First-principles data

* geikielite (MgTiO₃): PBEsol volume 10.2 Å³/atom [measured: volume = 10.25 Å³/atom (diffraction)]
* SrNdAlO₄ [I4mm]: r2SCAN+rVV10 volume 12.2 Å³/atom
* GdNi₂Sn₂ [P4/nmm]: r2SCAN volume 19.3 Å³/atom
* Ba₄SnS₅ [I4/m]: r2SCAN+rVV10 volume 31.1 Å³/atom
* Mg24Zn7SnTe32 [P-43m]: HSEsol volume 32.2 Å³/atom
* Sc₃HgO [Pm-3m]: r2SCAN+rVV10 volume 16.8 Å³/atom
* Hf₃TiN₂ [Pm]: r2SCAN volume 14.6 Å³/atom
* InAlSe₂ [I4/mcm]: r2SCAN volume 26.1 Å³/atom
* LaSiO3F [P-62c]: r2SCAN volume 13.1 Å³/atom [measured: volume = 13.15 Å³/atom (diffraction)]
* CuAs₂O₆ [C2/m]: HSE06 volume 9.9 Å³/atom
* Zn₂SeS [P-4m2]: HSE06+D3 volume 20.7 Å³/atom
* Rb₂K₂OBr₂ [I4/mmm]: r2SCAN+rVV10 volume 32.2 Å³/atom